LaFe4Sb12 (Im-3)
functional: RPBE
elastic stiffness c33: 178 GPa
elastic stiffness c44: 44.4 GPa
elastic stiffness c66: 44.4 GPa

HoMnO3 (P63cm)
functional: r²SCAN+D4
elastic stiffness c33: 351 GPa
elastic stiffness c44: 104 GPa
elastic stiffness c66: 59.4 GPa

rutile-type iron difluoride
functional: HSE06
elastic stiffness c33: 168 GPa
elastic stiffness c44: 35.0 GPa
elastic stiffness c66: 78.7 GPa
expt.: C33 = 184 GPa (1.5 K)

skutterudite rhodium triarsenide
functional: optB88-vdW
elastic stiffness c33: 220 GPa
elastic stiffness c44: 68.8 GPa
elastic stiffness c66: 68.8 GPa

topaz-OH (Al2H2O6Si) (Pnma)
functional: LAK
elastic stiffness c33: 296 GPa
elastic stiffness c44: 119 GPa
elastic stiffness c66: 104 GPa

C15 lanthanum dialuminide
functional: revPBE
elastic stiffness c33: 134 GPa
elastic stiffness c44: 40.8 GPa
elastic stiffness c66: 40.8 GPa

chalcopyrite cadmium tin diarsenide
functional: r²SCAN0
elastic stiffness c33: 84.3 GPa
elastic stiffness c44: 40.2 GPa
elastic stiffness c66: 38.2 GPa

LaNiO2 (P4/mmm)
functional: r2SCAN
elastic stiffness c33: 260 GPa
elastic stiffness c44: 46.7 GPa
elastic stiffness c66: 90.1 GPa

huntite-type gadolinium ferroborate
functional: optB86b-vdW
elastic stiffness c33: 194 GPa
elastic stiffness c44: 41.0 GPa
elastic stiffness c66: 58.6 GPa

chalcopyrite copper aluminium disulphide
functional: r²SCAN+D3
elastic stiffness c33: 127 GPa
elastic stiffness c44: 53.0 GPa
elastic stiffness c66: 52.3 GPa

lithium calcium aluminium fluoride (LiCAF)
functional: optB88-vdW
elastic stiffness c33: 108 GPa
elastic stiffness c44: 52.5 GPa
elastic stiffness c66: 39.0 GPa

pyrite-type nickel disulphide
functional: AM05
elastic stiffness c33: 168 GPa
elastic stiffness c44: 57.6 GPa
elastic stiffness c66: 57.6 GPa

Ta2AlC MAX phase (P63/mmc)
functional: vdW-DF-cx
elastic stiffness c33: 339 GPa
elastic stiffness c44: 159 GPa
elastic stiffness c66: 116 GPa

chromium germanium carbide MAX phase
functional: PBE+D3
elastic stiffness c33: 366 GPa
elastic stiffness c44: 108 GPa
elastic stiffness c66: 85.7 GPa

wolframite indium orthotantalate
functional: vdW-DF-cx
elastic stiffness c33: 291 GPa
elastic stiffness c44: 73.9 GPa
elastic stiffness c66: 72.9 GPa

PGO (P3)
functional: BLYP
elastic stiffness c33: 50.0 GPa
elastic stiffness c44: 15.0 GPa
elastic stiffness c66: 17.6 GPa
expt.: C33 = 94.2 GPa (298 K, ultrasonic), C44 = 22.4 GPa (298 K, ultrasonic pulse superposition), C66 = 21.1 GPa (298 K, ultrasonic)

hcp Dy (P63/mmc)
functional: PBE+D3
elastic stiffness c33: 88.9 GPa
elastic stiffness c44: 25.0 GPa
elastic stiffness c66: 26.4 GPa
expt.: C33 = 78.71 GPa (hexagonal, single crystal, 298 K), C44 = 24.3 GPa (single crystal), C66 = 26.4 GPa (hexagonal, single crystal, 4.2 K)

lutetium manganite (P63cm)
functional: LDA
elastic stiffness c33: 393 GPa
elastic stiffness c44: 99.7 GPa
elastic stiffness c66: 60.6 GPa

ytterbium(III) phosphide (Fm-3m)
functional: vdW-DF3-opt2
elastic stiffness c33: 183 GPa
elastic stiffness c44: 25.5 GPa
elastic stiffness c66: 25.5 GPa
expt.: C44 = 62 GPa (NaCl structure, single crystal, Brillouin scattering)

CGeTi2 MAX phase (P63/mmc)
functional: r²SCAN+D4
elastic stiffness c33: 320 GPa
elastic stiffness c44: 128 GPa
elastic stiffness c66: 113 GPa

natalyite (NaO6Si2V)
functional: PBE0
elastic stiffness c33: 287 GPa
elastic stiffness c44: 64.1 GPa
elastic stiffness c66: 94.5 GPa

BaO11V6 (P63/mmc)
functional: LDA
elastic stiffness c33: 325 GPa
elastic stiffness c44: 111 GPa
elastic stiffness c66: 106 GPa

YAG (yttrium aluminium garnet) (Ia-3d)
functional: r²SCAN+D4
elastic stiffness c33: 341 GPa
elastic stiffness c44: 116 GPa
elastic stiffness c66: 116 GPa
expt.: C44 = 115.1 GPa (garnet, single crystal, 300 K)

rock-salt YS (Fm-3m)
functional: rVV10
elastic stiffness c33: 228 GPa
elastic stiffness c44: 21.0 GPa
elastic stiffness c66: 21.0 GPa
expt.: C44 = 30 GPa

zinc blende gallium(III) antimonide (F-43m)
functional: optB86b-vdW
elastic stiffness c33: 74.8 GPa
elastic stiffness c44: 37.3 GPa
elastic stiffness c66: 37.3 GPa
expt.: C44 = 43.2 GPa (300 K)

γ-trigermanium tetranitride
functional: LAK
elastic stiffness c33: 392 GPa
elastic stiffness c44: 238 GPa
elastic stiffness c66: 238 GPa

YGG (YGG)
functional: vdW-DF-cx
elastic stiffness c33: 273 GPa
elastic stiffness c44: 87.6 GPa
elastic stiffness c66: 87.6 GPa
expt.: C44 = 95.5 GPa (garnet)

C49 zirconium disilicide
functional: HSE06
remark: perhaps far from converged in the k-mesh
elastic stiffness c33: 310 GPa
elastic stiffness c44: 116 GPa
elastic stiffness c66: 120 GPa

ilmenite iron titanium trioxide (R-3)
functional: MS2
elastic stiffness c33: 282 GPa
elastic stiffness c44: 124 GPa
elastic stiffness c66: 88.3 GPa

H4Mg10O18Si3 (Pnn2)
functional: r²SCAN+D4
elastic stiffness c33: 296 GPa
elastic stiffness c44: 94.9 GPa
elastic stiffness c66: 94.9 GPa

hcp elemental gadolinium (P63/mmc)
functional: PBE0
elastic stiffness c33: 88.9 GPa
elastic stiffness c44: 27.1 GPa
elastic stiffness c66: 29.3 GPa
expt.: C33 = 71.2 GPa (single crystal), C44 = 20.8 GPa (single crystal)

skutterudite cobalt triarsenide
functional: HSE06+D3
elastic stiffness c33: 308 GPa
elastic stiffness c44: 99.0 GPa
elastic stiffness c66: 99.0 GPa